CuNbO3 (#161); r²SCAN; average volume per atom: 11.1 Å3/atom; vs experimental value: CuNbO3 (C2/m): volume 13.54 Å³/atom (diffraction)
Ce2Ta3Nb3S12 (P-62m); r²SCAN; average volume per atom: 20.8 Å3/atom
BeTa4Se8 (#216); r2SCAN+rVV10; average volume per atom: 20.8 Å3/atom
Li2CuH4 (I4/mmm); r²SCAN; average volume per atom: 8.1 Å3/atom
Mg3H4O (#166); r2SCAN+rVV10; average volume per atom: 10.8 Å3/atom
Sc2O2Te (#15); r²SCAN; average volume per atom: 17.0 Å3/atom
Zr(TeO3)2 (#205); r2SCAN+rVV10; average volume per atom: 18.8 Å3/atom
Rb2Ni2Cr3O12 (P213); r2SCAN+U; average volume per atom: 14.4 Å3/atom
SrPtH4 (P4/mmm); r2SCAN+rVV10; average volume per atom: 12.7 Å3/atom
Fe3S (P4/nmm); r²SCAN; average volume per atom: 14.8 Å3/atom
HfSnS4 (#10); HSE06+D3; average volume per atom: 21.7 Å3/atom
hexagonal NiSe (P63/mmc); r²SCAN; average volume per atom: 16.1 Å3/atom; vs experimental value: volume 15.55 Å³/atom (diffraction)
BaOsIrB2 (#43); r²SCAN; average volume per atom: 16.1 Å3/atom
GeSb4SiO7(BO3)2 (P1); HSE06; average volume per atom: 22.2 Å3/atom
As2TeS (#44); r2SCAN+rVV10; average volume per atom: 27.0 Å3/atom
YAlTeO6 (#149); r²SCAN; average volume per atom: 11.9 Å3/atom
Fe2Ni3Al (#65); r²SCAN; average volume per atom: 11.4 Å3/atom
CaAl2CO2 (#164); r²SCAN; average volume per atom: 12.3 Å3/atom
Nd2Cd6O9 (#162); r²SCAN; average volume per atom: 16.8 Å3/atom
Li2YZr2N4 (#166); r²SCAN; average volume per atom: 11.5 Å3/atom
V6GaSi (#200); GGA-PBEsol; average volume per atom: 12.8 Å3/atom
actinium mononitride (#186); r²SCAN; average volume per atom: 24.9 Å3/atom
matlockite-type barium hydride chloride; r2SCAN+rVV10; average volume per atom: 22.9 Å3/atom; vs experimental value: volume 23.29 Å³/atom (diffraction)
double perovskite lanthanum cobalt manganese oxide (#14); r2SCAN+U; average volume per atom: 11.8 Å3/atom